| Formula | Symmetry | System | Theory | Remark | Result | measured |
|---|---|---|---|---|---|---|
| rock-salt SbSn | No. 225 | - | PET-OMat-S (machine-learned potential) | - | V/N 29.5 Å3/atom | volume = 28.79 Å³/atom (diffraction) |
| Al2PAs | R3m | -1.5% biaxial strain in the (0001) plane | PET-OMat-S (machine-learned potential) | - | V/N 21.7 Å3/atom | - |
| InNbNi2 | No. 123 | - | WC | - | density of states N(E) averaged over approximately E_F ± 0.2 eV 0.741 states/eV per atom; avg. Fermi velocity v_F 3.067 10⁵ m/s | - |
| Br6Cs2Se | No. 225 | +1% isotropic strain within the (001) plane | PBE | - | ΔE vs. the undeformed cell 0.458 meV per atom; mean in-plane stress σ_∥ (positive = tensile) 0.197 GPa | - |
| Si3GeO8 | C2/m | - | PBE | - | formation energy from the elements -2.35 eV atom⁻¹ | - |
| Bi4GeSnTe8 | - | two-dimensional structure, -1% in-plane uniaxial strain perpendicular to the shortest lattice vector | HSEsol | doubtful: the k-points may have missed a band edge, or a crossing of bands | ionisation energy 5.32 eV | - |
| Al4AuMn | No. 97 | +0.75% [001] uniaxial strain | PBE | doubtful | ΔE vs. the undeformed cell 0.426 meV per atom | - |
| AgCr2CuSe4 | No. 8 | +3% isotropic strain within the (001) plane | MACE-MPA-0 (machine-learned potential) | - | ΔE vs. the undeformed cell 11.70 meV per atom; mean in-plane stress σ_∥ (positive = tensile) 2.978 GPa | - |
| N8Si5Ti | No. 82 | at 9 GPa | GFN1-xTB (tight binding) | - | effective mass of electrons 3.52 m0 | - |
| MgO2Zn | No. 156 | - | r2SCAN | - | softest optical mode frequency at q = 0 (negative if unstable) 134.8 cm^-1; mean clamped-ion dielectric constant 3.434; mean long-wavelength refractive index 1.853 | - |
| B2 CuTi | - | CsCl-type input structure | MACE-MPA-0 (machine-learned potential) | - | V/N 14.6 Å3/atom | CuTi (P4/mmm): volume = 14.08 Å³/atom (diffraction) |
| S4SnZr | No. 7 | - | SevenNet-l3i5 (machine-learned potential) | - | Voigt–Reuss–Hill shear modulus 23.16 GPa; E_Hill 60.45 GPa; Poisson's ratio from the Hill-averaged bulk and shear moduli 0.305; polycrystalline longitudinal elastic wave velocity v_l 4.325 km/s; isotropic aggregate V_S 2.290 km/s; elastic Debye temperature θ_D 275.4 K | - |
| CaF2 | Pnma | -3% uniaxial strain along [010] | PBEsol | - | theoretical band gap E_g 7.77 eV | unstrained CaF2 (fluorite, Fm-3m): band gap = 12.0 eV |
| CoMnPd6 | No. 123 | - | r2SCAN | - | ρ 10.72 g cm⁻³; average nearest-neighbor distance ⟨d_NN⟩ 2.726 Å; lattice constant a 3.860 Å; c 7.822 Å; ⟨d⟩ from the Pd site to its 12 NNs 2.742 Å | - |
| HfO4V | No. 109 | - | PET-OMat-S (machine-learned potential) | - | elastic constant C44 106.1 GPa; Poisson's ratio from the Hill-averaged bulk and shear moduli 0.298; polycrystalline longitudinal elastic wave velocity v_l 6.952 km/s; isotropic aggregate V_S 3.729 km/s; elastic Debye temperature θ_D 548.9 K | - |
| rhombohedral GaLaO3 | - | - | PBE | - | softest optical mode frequency at q = 0 (negative if unstable) 15.74 cm^-1 | - |
| CoNi2O6W | No. 146 | - | LAK | - | magnetization M 0.30 μB per atom | - |
| Ge3O12Pb3W | No. 146 | under biaxial strain of +2% in the (0001) plane, other dimensions fixed | PBE | - | theoretical band gap E_g 3.76 eV | - |
| Sr2AsF | P4/mmm | - | LDA | - | compression modulus 53 GPa | - |
| S2Se2Sn5Te | No. 166 | - | PET-OMat-S (machine-learned potential) | - | Voigt–Reuss–Hill shear modulus 22.22 GPa; E_Hill 57.79 GPa; elastic constant C11 77.08 GPa; elastic constant C12 28.85 GPa; elastic constant C13 40.05 GPa; elastic constant C33 62.51 GPa | - |
| C4HfSi3 | No. 156 | - | GFN1-xTB (tight binding) | - | Voigt–Reuss–Hill shear modulus 42.39 GPa; E_Hill 117.0 GPa; elastic constant C11 310.7 GPa; elastic constant C12 101.2 GPa; elastic constant C13 80.25 GPa | - |
| TiW3 | R-3m | - | revTPSS | - | density of states N(E) averaged over approximately E_F ± 0.2 eV 0.857 states/eV per atom; avg. Fermi velocity v_F 4.796 10⁵ m/s | - |
| HfO8Si2Sn | No. 6 | - | PBEsol | - | harmonic mean of the directional hole effective masses 1.674 m0 | - |
| AsClV | No. 156 | - | PBE+D3(BJ) | - | density of states N(E) averaged over approximately E_F ± 0.2 eV 0.708 states/eV per atom; spin polarization near E_F -12.61 %; highest spin moment of any atom 0.482 Bohr magnetons | - |
| In2PAs | F-43m | - | PBEsol | - | formation energy from the elements -0.19 eV atom⁻¹ | - |
| CoNi2Pt | P2/m | on the lattice of CoNi2Cu | PBEsol | - | average nearest-neighbor distance ⟨d_NN⟩ 2.442 Å; ⟨d⟩ from the Pt site to its 12 NNs 2.466 Å | - |
| Ba2S3 | I41md | +1.5% uniaxial strain along [001] | PBEsol | - | low-frequency dielectric constant 14.7 | - |
| BaMn2Sb2 | No. 139 | +1.2% [110] uniaxial strain | MACE-MPA-0 (machine-learned potential) | not the ground state | V/N 26.3 Å3/atom | - |
| BInNP | No. 160 | - | PET-MAD-S 1.6 (machine-learned potential) | - | softest optical mode frequency at q = 0 (negative if unstable) 138.3 cm^-1 | - |
| Ga4SbAs3 | P-43m | - | PBE+D3 | - | compression modulus 57 GPa | - |
| PbSi2N4 | Cc | - | GFN1-xTB (tight binding) | doubtful | harmonic mean of the directional hole effective masses 3.245 m0 | - |
| WSSe | P-6m2 | - | optB86b-vdW | doubtful: it includes the strain energy of another functional's geometry | formation energy from the elements -0.76 eV atom⁻¹ | - |